Simulation summary

| Compound | Symmetry | Case | lab value | Theory | Remark | Result |
|---|---|---|---|---|---|---|
| zincblende indium phosphide | - | under biaxial strain of +0.75% in the (001) plane | unstrained InP (F-43m): thermal conductivity 68 W/(m K) (300 K, handbook value); unstrained InP (cubic, F-43m): thermal conductivity 68 W/(m K) (300 K); unstrained InP (zincblende, F-43m): thermal conductivity 68 W/(m K) (298 K) | PET-MAD-S 1.6 (machine-learned potential) | - | orientation-averaged phonon thermal conductivity at 300 K 74.58 W m-1 K-1; κ_lat ⊥ c at 300 K 75.02 W m-1 K-1; phonon thermal conductivity along the c-axis at 300 K 73.70 W m-1 K-1; mean κ_lat of the monoisotopic crystal at T = 300 K 75.30 W m-1 K-1 |
| rocksalt strontium telluride | Fm-3m | under biaxial strain of +0.8% in the (001) plane | unstrained SrTe (Fm-3m): smallest direct gap 3.6 eV (optical spectroscopy) | GW (G0W0@PBE) | - | calculated band gap 2.8 eV |
| cubic Mg3NF3 | Pm-3m | under biaxial strain of -1.2% in the (111) plane | unstrained Mg3NF3 (Pm-3m): volume 10.71 Å³/atom (diffraction) | PBEsol | - | atomic volume 10 A^3/atom |
| Pt4Te3S | I-42m | - | - | LDA | - | density of electronic states g(E) within roughly 0.4 eV on either side of the Fermi level 0.288 states/eV per atom |
| trigonal ordered Ga0.5Al0.5N | P3m1 | under biaxial strain of +2% in the (0001) plane | - | PBEsol | without LO-TO splitting | top zone-centre optical mode 684 cm-1 |
| rocksalt cesium fluoride | - | - | shear modulus 9.61 GPa (NaCl structure, polycrystal, 298 K, Voigt-Reuss-Hill average of single-crystal constants, from single-crystal elastic constants), Young's modulus 25.41 GPa (NaCl structure, polycrystal, 298 K, Voigt-Reuss-Hill average of single-crystal constants, from single-crystal elastic constants), C11 44.06 GPa (NaCl structure), C12 13.8 GPa (NaCl structure) | PBEsol | - | reciprocal of the direction-averaged inverse hole effective mass 1.812 m_e; polycrystalline shear modulus in the Voigt-Reuss-Hill approximation 10.95 GPa; Hill-averaged Young's modulus 28.80 GPa; stiffness matrix element C11 50.36 GPa; stiffness matrix element C12 13.88 GPa |
| cubic Ta3AlC (tantalum aluminum carbide) | Pm-3m | - | - | r²SCAN | - | ρ 12.42 g/cm³; average nearest-neighbor distance ⟨dNN⟩ 2.311 angstrom; cell length a 4.269 angstrom; mean Ta-site bond distance (CN = 2) 2.134 angstrom |
| dolomite CaMgC2O6 | - | under biaxial strain of -3% in the (0001) plane | unstrained CaMgC2O6 (dolomite, R-3): thermal conductivity 5.51 W/(m K) (293 K), thermal conductivity 4.7 W/(m K) (single crystal, in the basal plane, 298 K), thermal conductivity 4.3 W/(m K) (single crystal, along c, 298 K) | PET-OMat-S (machine-learned potential) | - | orientation-averaged phonon thermal conductivity at 300 K 6.372 W m-1 K-1; κ_lat ⊥ c at 300 K 6.755 W m-1 K-1; phonon thermal conductivity along the c-axis at 300 K 5.606 W m-1 K-1; mean κ_lat of the monoisotopic crystal at T = 300 K 6.411 W m-1 K-1 |
| 2H-CuGaO2 | P63/mmc | - | CuGaO2 (R-3m): volume 11.32 Å³/atom (diffraction) | PBEsol | - | atomic volume 11 A^3/atom |
| zincblende zinc sulfide | - | - | band gap 3.54 eV (zincblende, 300 K, direct) | PBE0@PBE | - | calculated band gap 4.2 eV |
| antifluorite diberyllium boride | - | - | volume 8.49 Å³/atom (diffraction) | PET-OMAD-S (machine-learned potential) | - | atomic volume 8 A^3/atom |
| trigonal BaMg2Sb2 (barium magnesium antimonide) | P-3m1 | - | - | GW (G0W0@PBEsol) | - | calculated Eg^dir 2.170 eV |